First-principles data

1. Na3SbSeS3 in R3m, Ti substituting for Sb, 1 in 4: DFT (PBE) calculated largest energy gap near the Fermi level 1.565 eV, calculated energy of the lowest unoccupied state relative to the highest occupied state 0.000 eV
2. Mg3ZnO4 in Pm-3m: DFT (PBE) calculated largest energy gap near the Fermi level 2.330 eV, calculated energy of the lowest unoccupied state relative to the highest occupied state 2.330 eV
3. ordered Hf₀.₅Zr₀.₅SiO₄ in I4̄m2, #119, germanium dopant on a silicon site (site 2 of 2), on 1 of 8 sublattice sites: DFT (PBE) calculated largest energy gap near the Fermi level 4.783 eV, calculated energy of the lowest unoccupied state relative to the highest occupied state 4.783 eV
4. tetragonal tungsten trioxide in P4/ncc, #130, neutral hydrogen interstitial defect, calculated in a cell of 32 atoms: r²SCAN+rVV10 calculated largest energy gap near the Fermi level 1.739 eV, calculated energy of the lowest unoccupied state relative to the highest occupied state 0.000 eV [lab value: undoped WO3 (phase not stated): band gap 2.7 eV (indirect, approximate)]
5. SnGeO4 in Pmn21: PBE0@PBE calculated largest energy gap near the Fermi level 3.237 eV, calculated energy of the lowest unoccupied state relative to the highest occupied state 3.237 eV
6. ordered CuGa₀.₅Al₀.₅O₂ in P3̄m1, #164, neutral aluminum vacancy defect, calculated in a cell of 32 atoms: HSEsol calculated largest energy gap near the Fermi level 1.287 eV, calculated energy of the lowest unoccupied state relative to the highest occupied state 0.000 eV, net μ_spin per cell 3 Bohr magnetons, largest single-site spin moment (m_max) 0.264 Bohr magnetons [lab value: undoped CuGa0.5Al0.5O2 (alloy, R-3m): band gap 2.84 eV (optical absorption)]
7. TaNbO5 in P1, Ti substituting for Ta (site 3 of 3), 1 in 6: DFT (r2SCAN) calculated largest energy gap near the Fermi level 3.061 eV, calculated energy of the lowest unoccupied state relative to the highest occupied state 0.000 eV
8. β-germanium nitride, neutral fluorine interstitial defect, calculated in a cell of 28 atoms: r²SCAN+D3(BJ) calculated largest energy gap near the Fermi level 1.882 eV, calculated energy of the lowest unoccupied state relative to the highest occupied state 0.000 eV
9. silver oxide in P4₂/nnm, #134, ε_biaxial = -0.8%, strain plane (001): hybrid DFT (HSE06) calculated largest energy gap near the Fermi level 1.210 eV, calculated energy of the lowest unoccupied state relative to the highest occupied state 1.210 eV [lab value: unstrained Ag2O (Pn-3m): band gap 1.34 eV (powder, UV-Vis diffuse reflectance)]
10. magnesium metasilicate in C2/m, #12, neutral oxygen vacancy defect (next to 1 Mg and 2 Si), calculated in a cell of 30 atoms: HSE06@PBE calculated largest energy gap near the Fermi level 3.398 eV, calculated energy of the lowest unoccupied state relative to the highest occupied state 3.398 eV [lab value: undoped MgSiO3 (enstatite, Pbca): band gap 8.8 eV (300 K, normal-incidence specular reflectance)]
11. Ga5As4Sb in Cm, P substituting for As (site 3 of 4), 1 in 12: HSEsol calculated largest energy gap near the Fermi level 1.020 eV, calculated energy of the lowest unoccupied state relative to the highest occupied state 1.020 eV
12. ordered Ge₀.₂₅Si₀.₇₅O₂ in Pmmm, #47, indium dopant on a silicon site (site 2 of 3), on 1 of 12 sublattice sites: DFT (PBEsol) calculated largest energy gap near the Fermi level 3.482 eV, calculated energy of the lowest unoccupied state relative to the highest occupied state 0.000 eV
13. InGa₃Al₂N₆ in Cm, #8, phosphorus dopant on a nitrogen site (site 1 of 6), on 1 of 12 sublattice sites: HSE06@PBE calculated largest energy gap near the Fermi level 1.973 eV, calculated energy of the lowest unoccupied state relative to the highest occupied state 1.973 eV
14. potassium tetrachloroplatinate in P4/mmm, #123, antimony dopant on a platinum site, 25% Sb doping: DFT (PBEsol) (remark: doubtful) calculated largest energy gap near the Fermi level 1.360 eV, calculated energy of the lowest unoccupied state relative to the highest occupied state 0.367 eV
15. GaAl4P5 in Imm2, neutral P-on-Al antisite (site 2 of 2), 30-atom cell: WC calculated largest energy gap near the Fermi level 0.833 eV, calculated energy of the lowest unoccupied state relative to the highest occupied state 0.074 eV
16. KLiSnN₂ in P4̄m2, #115: B3LYP calculated largest energy gap near the Fermi level 1.937 eV, calculated energy of the lowest unoccupied state relative to the highest occupied state 1.937 eV
17. ordered Zr₀.₂₅Ti₀.₇₅O₂ in Pm, #6, neutral oxygen self-interstitial, calculated in a cell of 24 atoms: LAK calculated largest energy gap near the Fermi level 3.393 eV, calculated energy of the lowest unoccupied state relative to the highest occupied state 3.393 eV
18. GeSi₂N₄ in Pm, #6, oxygen dopant on a nitrogen site (site 5 of 8), on 1 of 16 sublattice sites: DFT (PBE) calculated largest energy gap near the Fermi level 2.003 eV, calculated energy of the lowest unoccupied state relative to the highest occupied state 0.000 eV
19. ZrSiC₂ in P3m1, #156, vanadium dopant on a silicon site (site 2 of 2), on 1 of 8 sublattice sites: DFT (PBEsol) calculated largest energy gap near the Fermi level 0.987 eV, calculated energy of the lowest unoccupied state relative to the highest occupied state 0.000 eV
20. Ge₂Si in C2/m, #12: HSEsol calculated largest energy gap near the Fermi level 0.852 eV, calculated energy of the lowest unoccupied state relative to the highest occupied state 0.852 eV
21. trigonal selenium in P3₂21, #154, neutral copper interstitial defect, calculated in a cell of 27 atoms: r²SCAN+D3(BJ) calculated largest energy gap near the Fermi level 0.202 eV, calculated energy of the lowest unoccupied state relative to the highest occupied state 0.000 eV [lab value: undoped Se (P3121): band gap 1.8 eV (0 K)]
22. Sc2AlN3 in P21/m, Ga substituting for Al, 1 in 4: hybrid DFT (HSE06) calculated largest energy gap near the Fermi level 1.515 eV, calculated energy of the lowest unoccupied state relative to the highest occupied state 1.515 eV
23. cubic perovskite rubidium manganese fluoride in Pm3̄m, #221, gallium dopant on a manganese site, on 1 of 8 sublattice sites: LDA+U calculated largest energy gap near the Fermi level 1.867 eV, calculated energy of the lowest unoccupied state relative to the highest occupied state 0.218 eV
24. ordered Cd₀.₇₅Zn₀.₂₅S₀.₇₅Se₀.₂₅ in R3m, #160, neutral antisite cadmium on the zinc sublattice, calculated in a cell of 32 atoms: HSE06@PBE calculated largest energy gap near the Fermi level 2.030 eV, calculated energy of the lowest unoccupied state relative to the highest occupied state 2.030 eV